Calculated properties

Compound & Space group & Case & Functional & Result & lab value \\
\hline
triclinic P$_4$S$_6$Br$_2$ & P1, No. 1 & - & r2SCAN+rVV10 & density 2.34 g/cm³; energy above competing phases 100 meV/atom; cohesive energy 3.13 eV/atom & - \\
tetragonal rubidium hexafluorobismuthate (RbBiF$_6$) & P4$_2$/m, No. 84 & - & PBE0 & theoretical band gap 6.48 eV & - \\
tetragonal NaSrAs (sodium strontium arsenide) & P4/nmm, No. 129 & - & PBE & volume 27.9 Å³ per atom & NaSrAs (P-62m): volume 27.04 Å³/atom (diffraction) \\
tetragonal U-Pt-Sn compound U$_2$Pt$_2$Sn & P4/mbm, No. 127 & no spin & r2SCAN & volume 21.3 Å³ per atom & - \\